r2SCAN+U gives VTcBr4Cl2 in C2, no. 5 a formation energy of -0.98 eV/atom. r2SCAN+U predicts that AgCoF5 in P2/m, no. 10 has a volume of 14.0 Å³/atom. Experimentally, AgCoF5 (C2/c) has a volume of 13.41 Å³/atom (293 K, diffraction).